1. defect chalcopyrite CdIn2Te4, based on the r²SCAN-rVV10 crystal structure: G₀W₀@HSE06 calculated minimum direct band gap 1.99 eV [experiment: smallest direct gap 1.25 eV (293 K, unpolarized, optical absorption)]
2. Zn2Mo3O8 [P6_3mc], based on the r²SCAN + U crystal structure: r2SCAN0 calculated minimum direct band gap 3.87 eV [experiment: smallest direct gap 1.9 eV (single crystal, photoelectrochemical photocurrent spectrum)]
3. Si, with r2SCAN cell and atomic positions: G₀W₀@HSE06 calculated minimum direct band gap 3.59 eV [experiment: smallest direct gap 3.3 eV (approximate direct optical transition threshold)]
4. α-TeO2 [P4_12_12]: optB86b-vdW calculated minimum direct band gap 2.98 eV [experiment: smallest direct gap 3.79 eV (alpha-TeO2 (paratellurite), powder, diffuse reflectance spectroscopy)]